L12 Fe3Ga / OFR2 / volume: 11.7 Å^3/atom [experimental value: volume = 12.67 Å³/atom (diffraction)]
ZrVN2 in P3m1 / r²SCAN / volume: 10.4 Å^3/atom
triclinic AsI2 in P-1, triclinic / PET-OMAD-S+D3(BJ) (machine-learned potential) / VRH shear modulus G: 11.21 GPa / isotropic Young's modulus in the Voigt–Reuss–Hill (VRH) scheme: 28.23 GPa / Hill-averaged Poisson ratio: 0.259
Ga5N4Sb in R3m, +1% biaxial strain in the (0001) plane / MS-B86bl / DOS near E_F (about ±0.2 eV): 0.132 states/eV per atom
MnFeSe2F2 in Pm / rev-vdW-DF2 / magnetic moment per atom: 1.09 Bohr magnetons per atom
Ba2BiTaO6 in R-3 / r²SCAN / calculated minimum direct band gap: 2.931 eV [experimental value: Ba2BiTaO6 (R-3): band gap = 3.2 eV (film, 40 nm, optical absorption)]
TiSi4C4Sn in Cm / PET-MAD-S 1.6 (machine-learned potential) / volume: 13.6 Å^3/atom
rhombohedral O2RbY in R-3m, rhombohedral, +2.25% shear strain between [11-20] and [1-100] / GLLB-SC / calculated bandgap energy: 7.26 eV
La2NBr2 in P-3m1 / rev-vdW-DF2 / DOS near E_F (about ±0.2 eV): 0.390 states/eV per atom
trigonal CSi in P3m1, trigonal, +2.25% shear strain between [11-20] and [0001] / MVS / orientationally averaged effective hole mass (harmonic average): 0.586 m0 / median energy of optical excitations: 8.392 eV [experimental value: unstrained CSi (α, hexagonal, P63mc): hole mass = 1 m_e]
tetragonal Ba4Br10Ge in I4/m, tetragonal / PET-OMat-S (machine-learned potential) / formation energy per atom: -1.98 eV atom⁻¹
monoclinic Ca2N2S in C2/c, monoclinic / HSE06 (remark: doubtful) / calculated minimum direct band gap: 0.721 eV